Calculated properties

[WC] cubic Ag2O in Pn-3m (remark: doubtful: it includes the strain energy of another functional's geometry): formation energy = -0.05 eV/atom; vs expt.: formation enthalpy = -30.56 kJ/mol (298 K)
[PBE] LaIrNiAs2 in Cmme: density of states within about 0.4 eV of the Fermi level = 0.541 states/eV per atom
[LDA] tetragonal Fe2B in I4/mcm, (101) surface, 4.8 Å film (remark: doubtful: it includes the strain energy of another functional's geometry): surface energy = 3.39 J/m2
[PBE] TlGeI3 in Cmcm, orthorhombic, neutral Ge(I) (site 2 of 2), supercell of 30 atoms: theoretical widest gap near the Fermi level = 0.788 eV, theoretical gap between filled and empty levels = 0.210 eV
[PBEsol] SnGeO4(100) slab in Cmmm, orthorhombic, t_film = 12.9 Å: mean distance to the nearest neighbour = 1.910 Å, distance between the film's outermost nuclei = 12.58 Å, shortest distance between two atoms = 1.797 Å
[r²SCAN] Al10MoW in P312, trigonal, neutral V(Al) (site 5 of 5), supercell of 36 atoms: mean outward shift of the defect site's first shell of neighbours = -0.024 Å, largest shift of a host atom = 0.136 Å
[PBE+D3(BJ)] tetragonal silicon disulfide, As(S), 6.25% As doping: net spin moment of the cell = 1 μB, largest spin moment on one atom = 0.306 μB
[r²SCAN] CsK3Br4 in Im-3m: theoretical widest gap near the Fermi level = 4.425 eV, theoretical gap between filled and empty levels = 4.425 eV
[PBE+D3(BJ)] ZnSiN2 (zinc silicon nitride) in P3m1, trigonal, neutral V(Zn), vs. pure elements, 36 atoms/cell (remark: doubtful: it includes the strain energy of another functional's geometry): formation energy = 3.67 eV
[LDA+SOC] orthorhombic germanium monosulfide, 2D sheet, 1 ML: electron affinity = 3.70 eV; vs expt.: GeS (Pnma): electron affinity = 4.11 eV (photoemission ionisation energy minus band gap)
[r²SCAN] Ti2TaNbSi4 in Pmmm, orthorhombic, neutral V(Ta), supercell of 32 atoms: mean outward shift of the defect site's first shell of neighbours = 0.030 Å, largest shift of a host atom = 0.243 Å
[WC] HfO2 in P42/nmc, (100) surface, 5.4 Å film: ionization energy = 4.64 eV
[PBE] SiGe in Cm, monoclinic, neutral V(Si) (site 2 of 6), supercell of 36 atoms: mean outward shift of the defect site's first shell of neighbours = -0.597 Å, largest shift of a host atom = 2.267 Å
[WC] SrLi4N2 in I41/amd, tetragonal: formation energy = -0.65 eV/atom
[PBEsol] Cr3Se4(001) slab in C2/m, monoclinic, t_film = 11.2 Å: work function = 4.85 eV
[PET-OMAD-S (machine-learned potential)] RuGe(110) slab in Pm-3m, cubic, t_film = 6.4 Å: surface energy = 1.37 J/m2